trigonal chromium disulfide (P-3m1, trigonal) by DFT-HSE06 -> calculated VBM–CBM gap 0.00 eV
monoclinic Nb2WVC4 (Cm, monoclinic) by HISS+SOC -> calculated VBM–CBM gap 0.00 eV
trigonal NbSi2C3 (P3m1, trigonal) by vdW-DF -> calculated VBM–CBM gap 0.00 eV
HfSnO4 (Pmmm) by DFT-HSE06 -> calculated VBM–CBM gap 3.79 eV
Al6P5As (P-4m2), +0.8% uniaxial strain along [001] by RS-DDH -> calculated VBM–CBM gap 2.08 eV
cubic GaAl3N4 (P-43m, cubic), +1.5% biaxial strain in the (001) plane, other dimensions held by RS-DDH -> calculated VBM–CBM gap 4.88 eV [experimental value: GaAl3N4 (alloy, P63mc): band gap 5.2 eV (film, doped, 295 K, photoluminescence)]
monoclinic Sn2PtS3Se3 (Cm, monoclinic), at 1 GPa by DFT-HSE06 -> calculated VBM–CBM gap 1.45 eV
orthorhombic Ga4NAs3 (Amm2, orthorhombic) by HSE03 -> calculated VBM–CBM gap 0.00 eV
trigonal Sn3GeS2Se6 (P3m1, trigonal), -1.6% biaxial strain in the (0001) plane by HSE06+D3(BJ) -> calculated VBM–CBM gap 0.60 eV
tetragonal Ti5Cu3 (P4/mmm, tetragonal) by HISS -> calculated VBM–CBM gap 0.00 eV
tetragonal dirubidium telluride (P4/nmm, tetragonal) by DFT-PBEsol -> calculated VBM–CBM gap 1.61 eV [experimental value: Rb2Te (phase not stated): band gap 3.3 eV]
tetragonal NaGaS2 (I-42d, tetragonal) by r2SCAN0+SOC -> calculated VBM–CBM gap 4.82 eV
NaB2NbO6 (R-3) by evGW0@r2SCAN -> calculated VBM–CBM gap 5.81 eV
Hf4InGaN2 (P-6m2) by DFT-HSE06 -> calculated VBM–CBM gap 0.00 eV
zincblende cadmium(II) selenide (F-43m, cubic), +2.4% biaxial strain in the (110) plane, other dimensions held by DFT-PBEsol -> calculated VBM–CBM gap 0.29 eV [experimental value: unstrained CdSe (zincblende, F-43m): band gap 1.7 eV (300 K)]
triclinic Sb2SnSe5 (P1, triclinic), -0.8% biaxial strain in the (001) plane by HSE06+D3(BJ) -> calculated VBM–CBM gap 2.10 eV
rhombohedral dipalladium silicide (R-3m, rhombohedral) by optB86b-vdW -> calculated VBM–CBM gap 0.00 eV [experimental value: Pd2Si (P-62m): band gap 0 eV (a metal, no gap)]
bismuthinite (bismuth sulphide) (Pnma, orthorhombic) by DFT (LDA) -> calculated VBM–CBM gap 1.25 eV [experimental value: band gap 1.3 eV (orthorhombic)]
hexagonal Zr2NS (P63/mmc, hexagonal) by DFT-HSE06 -> calculated VBM–CBM gap 0.00 eV
cubic Cs2RbAsF6 (Fm-3m, cubic), +1.6% uniaxial strain along [110] by DFT-HSE06 -> calculated VBM–CBM gap 5.74 eV
rhombohedral LuInSe2 (R3m, rhombohedral), +1% biaxial strain in the (0001) plane, other dimensions held by HISS -> calculated VBM–CBM gap 1.29 eV
ZrSiO4 (I41/a), on the lattice of ZrGeO4 by DFT-r2SCAN -> calculated VBM–CBM gap 4.42 eV [experimental value: unstrained ZrSiO4 (amorphous): band gap 6.0 eV]
tetragonal Ba2MgS2Br2 (I4/mmm, tetragonal), -1% biaxial strain in the (100) plane by r2SCAN+D3(BJ) -> calculated VBM–CBM gap 2.94 eV
orthorhombic AgTlSSe (I212121, orthorhombic) by CAM-B3LYP -> calculated VBM–CBM gap 2.44 eV